r2SCAN+rVV10 predicts that AlPTe4 in P-42c has a volume of 34.8 Å³ per atom.

r2SCAN+U gives BaCuSi2O6 in I4/mmm a volume of 13.9 Å³ per atom. In the lab, BaCuSi2O6 (I41/acd) shows a volume of 13.86 Å³/atom (diffraction).

r²SCAN gives RuYBa3O6 in R-3c a volume of 16.2 Å³ per atom.

HSE06 predicts that NbAl2LaSr2O9 in P-3m1 has a volume of 11.4 Å³ per atom.

r2SCAN+D4 predicts that PtBi6Te2 in P-3m1 has a volume of 31.9 Å³ per atom.

GGA-PBEsol gives silicon dioxide (SiO2) in P-4 a volume of 19.6 Å³ per atom. In the lab, SiO2 (P3221) shows a volume of 12.56 Å³/atom (298 K, diffraction).

HSE06+D3 gives Al2TeSe4 in I4/m a volume of 24.0 Å³ per atom.

r2SCAN+rVV10 predicts that BF6P in P1 has a volume of 14.7 Å³ per atom.

r2SCAN+rVV10 predicts that Zn2LiCsTe3 in P42/mmc has a volume of 31.3 Å³ per atom.

r²SCAN predicts that RuVO4 in P21/c has a volume of 10.1 Å³ per atom.

r²SCAN gives NiLa2P2 in P63/mmc a volume of 22.5 Å³ per atom.

GGA-PBEsol gives Pt6Sc2B in Fm-3m a volume of 14.9 Å³ per atom.

r²SCAN predicts that Pb4Lu2O7 in Ima2 (no spin) has a volume of 18.4 Å³ per atom.

r²SCAN predicts that Si19C4 in P-43n has a volume of 18.6 Å³ per atom.

r²SCAN predicts that CaCu4Au in F-43m has a volume of 14.8 Å³ per atom.

r²SCAN gives calcium peroxide (CaO2) in Immm a volume of 12.7 Å³ per atom.

r2SCAN+U predicts that manganese sesquioxide (Mn2O3) in R-3 has a volume of 10.3 Å³ per atom. Experimentally, Mn2O3 (Ia-3) has a volume of 10.45 Å³/atom (diffraction).

GGA-PBEsol gives Pd3Hf4Se in Im-3m a volume of 17.8 Å³ per atom.

r²SCAN gives AlB2-type yttrium disilicide a volume of 19.1 Å³ per atom. Experimentally, it has a volume of 17.53 Å³/atom (diffraction).

HSE06 gives CrLi3F6 in R3 a volume of 9.9 Å³ per atom.

HSEsol predicts that ZnSi2PN5 in Cmc21 has a volume of 10.3 Å³ per atom.

r2SCAN+rVV10 gives NaBaTaNbO5N in P4mm a volume of 13.2 Å³ per atom.

r²SCAN predicts that AlGa5Fe2 in P21 has a volume of 15.5 Å³ per atom.

r²SCAN gives Cu10Si3 in P-43m a volume of 11.8 Å³ per atom.

r²SCAN gives Al3BeZr2 in P63/mmc a volume of 16.6 Å³ per atom.

r²SCAN predicts that gallium(III) phosphide (GaP) in P63/mmc has a volume of 16.9 Å³ per atom. Measurements on GaP (F-43m) find a volume of 20.24 Å³/atom (diffraction).

HSE06 predicts that TaHfSbTeO10 in Imm2 (no spin) has a volume of 13.6 Å³ per atom.

HSE06 predicts that Sn3MgCaO8 in P63mc has a volume of 13.3 Å³ per atom.

r2SCAN+rVV10 predicts that SnBi3Ba4O12 in R-3 has a volume of 15.8 Å³ per atom.

r²SCAN predicts that Mo4O9F3 in R3 has a volume of 13.9 Å³ per atom.

r2SCAN+U predicts that calcium metavanadate (CaV2O6) in C2/m has a volume of 14.2 Å³ per atom.

r²SCAN predicts that Pd2Ba2CsSi15 in I-4m2 has a volume of 21.4 Å³ per atom.